Computed values

We ran r2SCAN on a neutral Ti-on-Be antisite (12-fold site) in Be12Ti (C2/m) (26-atom cell) and found that its mean outward NN displacement Δr around the defect is 0.200 Å and its maximum displacement of a host atom from its unrelaxed position is 0.808 Å.
When a (010)-oriented YMoN3 surface (Pmc21) (film thickness 11.8 Å) is calculated with GW (G0W0@PBEsol), the calculated direct band gap is 2.636 eV.
When Ta4Re3Ir (Pmmm) is calculated with HSE06, the volume is 16.1 Å^3/atom.
When an As dopant on a Sn site (As_Sn) in cubic BaSnO3 (1 out of 7) is calculated with r²SCAN+rVV10, the calculated largest eigenvalue gap in the neighborhood of the Fermi level is 0.739 eV and the calculated ε(lowest unoccupied) − ε(highest occupied) is 0.000 eV. When undoped BaSnO3 (cubic perovskite, Pm-3m) is measured, the band gap is 3.0 eV (indirect, approximate).
When PbO (P4/nmm) is calculated with HSE06+D3, the volume is 20.6 Å^3/atom. In the lab, it shows a volume of 19.64 Å³/atom (diffraction).
When a Pb dopant on a Ga site (Pb_Ga) (site 2 of 2) in BaGa4O7 (Pmn21) (1 out of 16) is calculated with mBEEF, the calculated largest eigenvalue gap in the neighborhood of the Fermi level is 1.463 eV and the calculated ε(lowest unoccupied) − ε(highest occupied) is 0.797 eV.
We ran WC on Sc4TiN4 (I4/m) and found that its calculated band gap is 0.00 eV.
When a (10-10)-oriented Sc2GeS surface (R-3m) (film thickness 5.4 Å) is calculated with r2SCAN, the ⟨d_NN⟩ is 2.561 Å, the film thickness (nucleus to nucleus) is 5.521 Å and the shortest interatomic contact is 2.467 Å.
When MgCdGe (F-43m) is calculated with r2SCAN, the density ρ is 5.267 g/cm3, the ⟨d_NN⟩ is 2.778 Å, the mean separation ⟨d⟩ between magnesium and its 4 closest neighbors is 2.778 Å and the mean separation ⟨d⟩ between cadmium and its 4 closest neighbors is 2.778 Å.
We ran r2SCAN on a (101)-oriented NiAuSn4 surface (P4/mmm) (film thickness 7.4 Å) and found that its work function φ is 4.27 eV.
When Ag2TcBr6 (R-3) is calculated with r2SCAN, the average DOS within approximately ±0.2 eV of the Fermi level is 1.056 states/eV per atom.
We ran PBEsol on Zr3Ta3SiGe2 (P-6) and found that its E_f is -0.61 eV per atom.
When a Bi dopant on a Se site (Bi_Se) in TeSeF (P-1) (1 out of 12) is calculated with HSE06+D3(BJ), the calculated ε(lowest unoccupied) − ε(highest occupied) is 0.000 eV.
When the neutral Mo vacancy (V_Mo) (site 2 of 2) in ordered TaMoS3.5Te0.5 (P3m1) (36-atom supercell, referenced to the pure elements) is calculated with r²SCAN+rVV10 (remark: doubtful: it includes the strain energy of another functional's geometry), the formation energy E_f is 6.26 eV.
When A15 Cr3Rh (Pm-3n) is calculated with PBEsol, the average DOS within approximately ±0.4 eV of the Fermi level is 1.412 states/eV per atom.
We ran HSE06 on a Cu dopant on a Hf site (Cu_Hf) in HfSe3 (P21/m) (1 out of 8) (remark: doubtful: it includes the strain energy of another functional's geometry) and found that its substitution energy is 6.03 eV.
When a neutral Pd antisite on the Ca site (Pd_Ca) in Ca2Ir3PdGe4 (P-4m2) (simulation box of 30 atoms) is calculated with PBEsol, the average DOS within approximately ±0.4 eV of the Fermi level is 0.420 states/eV per atom.
We ran r²SCAN+SOC on Ti3Nb2Ru5 (P4/mmm) and found that its calculated band gap is 0.00 eV.
We ran WC on Ti5Mn4Cu (P4/mmm) (remark: doubtful) and found that its average DOS within approximately ±0.2 eV of the Fermi level is 0.997 states/eV per atom, its spin polarization around the Fermi energy is -36.61 % and its highest spin magnetic moment among all atomic sites is 1.369 μ_B.
When Tl substituting for In (site 1 of 2) in MgRh4In3 (I4/mmm) (8.33% Tl) is calculated with vdW-DF-cx, the average DOS within approximately ±0.4 eV of the Fermi level is 0.281 states/eV per atom.
When the neutral P vacancy (V_P) (site 5 of 7) in In2Ga4BP7 (Cm) (28-atom supercell, referenced to the pure elements) is calculated with WC (remark: doubtful: it includes the strain energy of another functional's geometry), the formation energy E_f is 1.67 eV.
When the neutral Mg vacancy (V_Mg) (next to 12 Mg) in Mg14GaSn (P-6m2) (simulation box of 32 atoms) is calculated with MS-PBEl, the average DOS within approximately ±0.4 eV of the Fermi level is 0.415 states/eV per atom.
When LaB7C (P-6m2) is calculated with optPBE-vdW, the E_f is 0.30 eV per atom.
We ran vdW-DF2 on a (001)-oriented film of TiTaSn (approx. thickness 7 Å, Al instead of the outermost Sn) and found that its work function φ is 4.65 eV.